Calculated properties

[r2SCAN+rVV10] CsKPt [P63/mmc]: atomic volume = 32.3 Å^3/atom
[DFT (r2SCAN)] Mg2Pd [P-62m]: atomic volume = 17.9 Å^3/atom
[DFT (r2SCAN)] Cu₄PS [R-3m]: atomic volume = 13.9 Å^3/atom
[r2SCAN+rVV10] HfCu₂K₂Te₄ [C222]: atomic volume = 29.7 Å^3/atom
[r2SCAN+rVV10] Ga₂Te₃ [Imm2]: atomic volume = 31.5 Å^3/atom
[r2SCAN+rVV10] BeZnTe₂ [P-4m2]: atomic volume = 25.2 Å^3/atom
[r2SCAN+rVV10] FeNaSe₂ [I-42d]: atomic volume = 25.8 Å^3/atom
[r2SCAN+rVV10] As₂O₂S [P2₁2₁2]: atomic volume = 18.7 Å^3/atom
[DFT (r2SCAN)] Os₃CsO₉ [P6/mmm]: atomic volume = 13.3 Å^3/atom
[DFT (r2SCAN)] Cd₄Sr [Imma]: atomic volume = 26.4 Å^3/atom
[r2SCAN+rVV10] La2PSe [R-3m]: atomic volume = 27.9 Å^3/atom
[r2SCAN+D4] BiBr₃ [C2/m]: atomic volume = 36.2 Å^3/atom; vs measured: volume = 36.37 Å³/atom (diffraction)
[DFT (r2SCAN)] Al₂NbLi [I4/mmm]: atomic volume = 16.1 Å^3/atom
[r2SCAN+rVV10] K7TaAs4 [Pmn21]: atomic volume = 31.6 Å^3/atom; vs measured: volume = 32.23 Å³/atom (diffraction)
[r2SCAN+D3] NbS₂Cl₂ [C2/m]: atomic volume = 21.6 Å^3/atom; vs measured: volume = 21.75 Å³/atom (diffraction)
[r2SCAN+rVV10] BiIr₂Hf₂As [P-4m2]: atomic volume = 20.3 Å^3/atom